Computed values

formula, symmetry, functional, computed energy gap [eV], measured
PbO, P-43m, HSE06 hybrid DFT, 1.84, "PbO (tetragonal alpha-PbO (litharge), P4/nmm): band gap 1.8 eV (single crystal, reflectivity)"
PdIF, I4mm, rev-vdW-DF2, 0.00, -
MoCuRbS4, I-4, r2SCAN+rVV10, 1.36, -
InZnSbTe, Pmn21, HSE06 hybrid DFT, 1.06, -
baddeleyite-type TiO2, -, HSE06 hybrid DFT, 3.84, TiO2 (phase not stated): band gap 3.0 eV (bulk)
Tl2P2S6, Immm, r2SCANh, 2.69, -
Lu6Sr2O11, P1, HSE06 hybrid DFT, 5.29, -
ordered Ba0.5Sr0.5Ag2Se2, P4/mmm, HSEsol, 1.33, -
CsBi2F7, C2/c, r2SCAN meta-GGA, 5.55, -
TlGeI3, R3m, HSE06 hybrid DFT, 1.44, -
FeCo2Ir5, Immm, r2SCAN meta-GGA, 0.00, -
NaB2F7, C2/c, HSE06 hybrid DFT, 10.46, -
GaTeI, Pnma, HSE06 hybrid DFT, 2.32, -
gamma-BeLi2SiO4, -, DFT (PBE), 5.66, -
BeCaO2, I-42d, DD-r2SCANH, 8.33, -
NbCuK2Se4, Fddd, r2SCANh, 1.98, -
CuRb2C3, R3m, HSE06 hybrid DFT, 3.86, -
BeLiPO4, Cc, HSE06 hybrid DFT, 8.03, -
YHO, Pnma, HSE06 hybrid DFT, 3.97, "YHO (fcc): optical gap 3.6 eV (film, direct allowed transitions, approximate value)"
TcCrFe2O6, P1, r2SCAN+U, 1.24, -
NbNaO3, Fd-3m, HSE06 hybrid DFT, 4.12, "NbNaO3 (Pbcm): band gap 3.78 eV (295 K, spectroscopic ellipsometry)"
La3NI3, P-31m, r2SCAN+rVV10, 0.00, -
NaClO4, P-43m, PBE0, 8.01, -
Y2S3, Pnma, r2SCAN+rVV10, 0.92, "Y2S3 (monoclinic, P21/m): band gap 2.58 eV"